Nb3As (P42/n): calculated and measured properties

Volume
- calculated, r²SCAN+rVV10: 17.23 Å³/atom
- calculated, DFT (r2SCAN): 17.36 Å³/atom
- measured: 17.22 Å³/atom (diffraction)

Band gap
- calculated, DFT (r2SCAN): 0.00 eV
- calculated, r²SCAN+rVV10: 0.00 eV
- measured: 0 eV (Ti3P type, a metal, no gap)